Formula, Space group, Case, Theory, Remark, Result, measured
BiSb3Se2Te4, Cm, +1.6% biaxial strain in the (001) plane, MACE-MPA-0 (machine-learned potential), -, volume 34.3 Å³/atom, -
Ga4N3P, P-43m, in the Al4N3P lattice, DFT (r2SCAN), -, bulk modulus 196 GPa, -
Ga2AlAs2Sb, Imm2, -2.25% strain applied along the [100] axis, DFT-PBEsol, -, theoretical band gap 0.30 eV, -
Re2SSe3, -, two-dimensional (2D) nanosheet, DFT-PBE, -, mean distance to the nearest neighbour 2.459 Å; height between the outermost atoms 3.554 Å; lattice constant a 3.132 Å; lattice constant b 5.901 Å; mean distance from the Re site to its 6 nearest neighbours 2.520 Å, -
Pb2HfTiO6, Fm-3m, -, HSE03, -, theoretical band gap 3.41 eV, -
Pb2TiReO6, Fm-3m, -, MACE-MPA-0 (machine-learned potential), -, formation energy -1.88 eV/atom, -
SnGe3Se4, Cmmm, -, DFT-PBE, -, volume 24.0 Å³/atom, -
SrO2, I4/mmm, in the BaO2 lattice, DFT-PBEsol, without LO-TO splitting, highest zone-center phonon frequency 905 cm-1, "unstrained SrO2 (I4/mmm): highest zone-centre phonon = 865 cm⁻¹ (powder, Raman)"
zinc-blende CdSe, F-43m, on the lattice of HgSe, DFT-PBE, -, theoretical band gap 0.40 eV, "unstrained CdSe (zincblende, F-43m): band gap = 1.7 eV (300 K)"
K2Zn6O7, P42/mnm, -, DFT-PBEsol, "doubtful: the cells may differ in a second way, such as a distortion that only some of them made, so their differences needn't come from the stated change", hole mass (harmonic mean over directions) 1.073 m_e, -
GaAl2As3, I-4m2, -, DFT-PBE, -, hole mass (harmonic mean over directions) 0.187 m_e, -
HfNb2TiO8, Cmm2, -, DFT-PBEsol, "doubtful: the average over energy may be far from the value at the Fermi level itself, and can even change the other way", density of states within about 0.4 eV of the Fermi level 0.474 states/eV per atom, -
InGaSb2, P3m1, -, PBE+D3(BJ), -, formation energy -0.06 eV/atom, -
Ag2InSb, P4/mmm, -, PET-OMat-S (machine-learned potential), -, lowest optical phonon at the zone centre (negative if imaginary) 31.72 cm⁻¹, -
alpha-ZrSi, Pnma, +3.38% shear strain between [010] and [100], DFT-PBEsol, -, mean distance to the nearest neighbour 2.559 Å; shortest distance from Zr to its first shell of neighbours 2.675 Å; longest distance from Zr to its first shell of neighbours 2.903 Å, -
GaAlB2N4, Cm, -3% (100) biaxial strain, DFT (r2SCAN), -, mean electron effective mass 0.62 m_e, -
LaPd2Si2, I4/mmm, on the lattice of LaMn2Si2, DFT-PBE, -, mean distance to the nearest neighbour 2.574 Å; mean distance from the Pd site to its 4 nearest neighbours 2.473 Å, -
NiCu2, Fm-3m, -, PET-OMat-S (machine-learned potential), without LO-TO splitting, highest zone-center phonon frequency 264 cm-1, -
SiSn, Fm-3m, -, GFN1-xTB (tight binding), -, volume 19.6 Å³/atom, -
ZrC, Fm-3m, in the TaC lattice, PET-OMat-S (machine-learned potential), -, longitudinal speed of sound in a polycrystal 9.577 km/s; transverse speed of sound in a polycrystal 5.543 km/s; elastic Debye temperature 818.2 K, "unstrained ZrC (NaCl type, Fm-3m): Debye temperature = 617 K (298 K, diffraction, X-ray Debye-Waller factors)"
Rb2WCl6, Fm-3m, -, PET-OMAD-S (machine-learned potential), -, volume 26.5 Å³/atom, "volume = 27.42 Å³/atom (293 K, diffraction)"
SiO2, I41/amd, -2.4% strain applied along the [100] axis, RPBE, -, lowest optical phonon at the zone centre (negative if imaginary) 324.0 cm⁻¹, -
TaSiC2, P63mc, -, MACE-MPA-0 (machine-learned potential), -, bulk modulus 165 GPa, -
Ba2H3NO6, P-62m, +2.4% (0001) biaxial strain, WC, -, theoretical smallest direct gap 2.653 eV, -